Computed values

In the lab, Pt0.5Ni0.5 (alloy, disordered fcc, Fm-3m) shows a band gap of 0 eV (a metal, no gap). When PtNi (R-3m, #166) is calculated with WC, the calculated VBM–CBM gap is 0.00 eV.
We ran LDA+SOC on Pd2AgCu2In (P-6m2, #187) and found that its DOS near E_F (about ±0.2 eV) is 0.362 states/eV per atom.
We ran PET-MAD-S 1.6 (machine-learned potential) on LiMgIr4Sn4 (Pmm2) (-0.75% biaxial strain in the (001) plane) and found that its V/N is 18.4 Å³/atom.
We ran DFT (r2SCAN) on Ru2NiAl2 (I4mm) and found that its V/N is 12.8 Å³/atom.
When Ga3AlPSb3 (R3m, #160) (biaxial ε_∥ = +0.5%, (0001) plane) is calculated with DFT (r2SCAN), the V/N is 27.0 Å³/atom.
We ran AM05 on CsTe (P-62m, #189) (pressurized to 0.5 GPa) and found that its V/N is 51.1 Å³/atom.
When SrAg2Se2 (C2/c, #15) is calculated with hybrid DFT (HSE06) (remark: doubtful: it includes the strain energy of another functional's geometry), the ΔH_f is -0.94 eV atom⁻¹.
We ran CHGNet 0.3.0 (machine-learned potential) on brookite TiO2 (biaxial ε_∥ = -1.5%, (001) plane) and found that its E_strain is 3.578 meV per atom and its ⟨σ_∥⟩ (tension positive) is -3.487 GPa.
We ran hybrid DFT (HSE06) on Ruddlesden–Popper Sr3V2O7 (I4/mmm, #139) (uniaxial strain ε = +3.6% along [100]) and found that its net magnetic moment μ is 0.17 μB per atom.
We ran DFT (PBEsol) on K2GaH5 (P4/mmm, #123) and found that its compression modulus is 22 GPa.
When FeCo7 (P-6m2) is calculated with SevenNet-l3i5 (machine-learned potential), the lowest optical phonon frequency at Γ (imaginary shown as negative) is 86.20 1/cm.
We ran WC on Zr2GeC MAX phase (biaxial ε_∥ = +1.5%, (0001) plane) and found that its DOS near E_F (about ±0.2 eV) is 0.387 states/eV per atom.
Experimentally, InAs (F-43m) has a volume of 27.79 Å³/atom (diffraction). We ran MACE-MPA-0 (machine-learned potential) on InAs (P6_3/mmc, #194) and found that its V/N is 24.1 Å³/atom.
When Zr6SiAs2 (P-62m, #189) is calculated with hybrid DFT (HSE06), the ΔH_f is -1.03 eV atom⁻¹.
When NiCu6Zn (P4/mmm, #123) (biaxial ε_∥ = +1.5%, (001) plane) is calculated with DFT (r2SCAN), the lattice strain Δd/d_0 of the (001) planes is -2.192 %.
When VPtSe2Te2 (P-3m1, #164) (at the lattice parameters of TaPtSe2Te2) is calculated with PBEsol+SOC, the net magnetic moment μ is 0.19 μB per atom.